trigonal Hg3Ru9BC2 (P-3m1); SevenNet-0 (machine-learned potential); highest Γ-point phonon frequency of the simulation cell: 601.5 cm⁻¹; mixing energy relative to Ru3HgC and Ru3HgB in the Pm-3m structure: -21.69 meV per atom
W2MoS4Se2 (Cm); PBE+D3(BJ); ΔH_f: -0.84 eV/atom
tetragonal GaIn2P3 (I-4m2); PBEsol; unit-cell parameter a: 4.041 Å; unit-cell parameter c: 17.29 Å
chalcopyrite InCuSe2 (I-42d), (110)-oriented surface, 8.3 Å film; HSE06+D3(BJ)-ATM; computed E_g^dir: 1.448 eV [expt.: bulk InCuSe2 (I-42d): band gap 1.04 eV (298 K)]
trigonal ordered Hf0.2Ti0.8SSe (P3m1), arsenic-on-sulfur substitution (AsS) (site 3 of 5), 20% As; r2SCAN+D3(BJ); mean density of states in a window of roughly ±0.4 eV centred on E_F: 0.284 states/eV per atom
hexagonal NbP (P-6m2), (11-20)-oriented surface, 4.9 Å film; LDA; vacuum work function: 4.67 eV
vacancy-ordered double perovskite SnCs2Cl6, (111)-oriented surface, 12.4 Å film; HSE06@PBE; computed electronic band gap: 4.09 eV [expt.: bulk SnCs2Cl6 (cubic vacancy-ordered double perovskite, Fm-3m): optical gap 3.97 eV (powder, UV-visible reflectance/absorption)]
Ir2ZnB2 (I4/mmm); PBE; computed HOMO-LUMO energy gap ΔE_HL: 0.000 eV
trigonal Fe2AlCo3 (P-3m1); PET-OMat-S (machine-learned potential); atomic volume: 11.6 Å^3/atom
orthorhombic Ti3PbO8 (Cmmm), neutral titanium monovacancy (VTi) (site 1 of 2), 24-atom cell, from the pure elements; SevenNet-l3i5 (machine-learned potential); formation enthalpy: 14.13 eV
γ-GaSe (R3m), sheet, 1 layer; r2SCAN+D3(BJ); ΔH_f: -0.63 eV/atom
Hf2SSe3 (P3m1), neutral S-on-Hf antisite (next to 6 Se), 24-atom cell; PBE+D3(BJ); average outward displacement of the defect's nearest neighbors: -0.105 Å; largest atomic shift in the host crystal: 0.111 Å
Mg2Ag5 (Immm); PBEsol; ΔH_f: -0.08 eV/atom
rhombohedral ordered Zr0.5Ti0.5C (R-3m), hafnium-on-zirconium substitution (HfZr), 1 in 7; PBE; substitutional energy: -0.22 eV
monoclinic ordered NaGa0.5Al0.5O2 (Pc), neutral aluminum antisite on the gallium site (AlGa), 32-atom cell, from the pure elements; PBEsol; formation enthalpy: -2.81 eV
trigonal ZnCdMgTe3 (P3m1), antimony-on-tellurium substitution (SbTe) (next to 4 Cd), 1 in 18; PBE (remark: doubtful: the moment doesn't fit the electron count, so bands are partly filled on this k-mesh); net spin magnetization integrated over the cell: 0.556 Bohr magnetons; maximum site-projected spin moment: 0.093 Bohr magnetons
monoclinic Mg2Li3 (C2/m); PBE; unit-cell parameter a: 14.35 Å; lattice parameter b: 4.803 Å; unit-cell parameter c: 3.028 Å; volumetric mass density: 1.113 g cm⁻³; mean nearest-neighbour distance: 2.938 Å; angle β between the conventional lattice vectors a and c: 97.06 degrees
tetragonal Al4Ag3 (I4/mmm), cadmium-on-aluminum substitution (CdAl) (next to 4 Ag and 8 Al), 1 in 20; r2SCAN; unit-cell parameter a: 2.869 Å; unit-cell parameter c: 28.22 Å; mean dopant–neighbour distance over the 12 closest atoms: 2.885 Å; volume change per atom: 1.004 %
monoclinic ordered Sn0.5Ge0.5Se2 (C2/m), sheet, 1 layer; LDA; valence band maximum below the vacuum level: 5.76 eV
GaAl3P3As (R3m), (11-20) surface, 9.7 Å film; r2SCAN+rVV10; EA: 4.61 eV
ScN, (001) film, about 11 Å thick; revPBE; mean density of states in a window of roughly ±0.2 eV centred on E_F: 0.015 states/eV per atom
trigonal NiPdSi (P3m1); PBEsol (remark: without LO-TO splitting); maximum zone-center phonon frequency (no LO-TO splitting): 369 cm⁻¹
orthorhombic Pt3Ni6TaTi2 (Pmm2), copper-on-nickel substitution (CuNi) (site 6 of 6), 16.7% Cu; r2SCAN; mean density of states in a window of roughly ±0.4 eV centred on E_F: 0.775 states/eV per atom
cubic Ir2Sr (Fd-3m), ruthenium-on-iridium substitution (RuIr), 1 in 16; PBEsol (remark: doubtful: the average over energy may be far from the value at the Fermi level itself, and can even change the other way); mean density of states in a window of roughly ±0.4 eV centred on E_F: 0.955 states/eV per atom
hexagonal AlNiZr (P-62m), gallium-on-aluminum substitution (GaAl), 11.1% Ga; MS2; mean density of states in a window of roughly ±0.4 eV centred on E_F: 0.537 states/eV per atom
rutile SnO2 (P42/mnm), neutral tin monovacancy (VSn), 24-atom cell; PBEsol; net spin magnetization integrated over the cell: 3.99 Bohr magnetons; maximum site-projected spin moment: 0.562 Bohr magnetons
trigonal Zn3SeTe2 (P3m1), neutral selenium antisite on the tellurium site (SeTe) (site 2 of 4), 36-atom cell; HSE06@PBE; computed largest spacing between adjacent energy levels near the Fermi level: 1.398 eV; computed HOMO-LUMO energy gap ΔE_HL: 1.398 eV
BaSi, (100) film, about 8 Å thick, with Ca for the outermost Ba; PBEsol; computed electronic band gap: 0.00 eV
omega-phase Ti, (0001)-oriented surface, 12.1 Å film; PBEsol; mean density of states in a window of roughly ±0.2 eV centred on E_F: 0.970 states/eV per atom
trigonal Ti2C (R-3m), (11-20)-oriented surface, 4.6 Å film; PBE+rVV10L; vacuum work function: 3.37 eV
orthorhombic HfLiKN2 (Pmm2), neutral hafnium monovacancy (VHf), 30-atom cell; LDA; net spin magnetization integrated over the cell: 4 Bohr magnetons; maximum site-projected spin moment: 0.517 Bohr magnetons
GeBi2Te4, As substituting for Te (next to 3 Bi) in a sheet, 1 in 16; r2SCAN; computed largest spacing between adjacent energy levels near the Fermi level: 0.845 eV; computed HOMO-LUMO energy gap ΔE_HL: 0.000 eV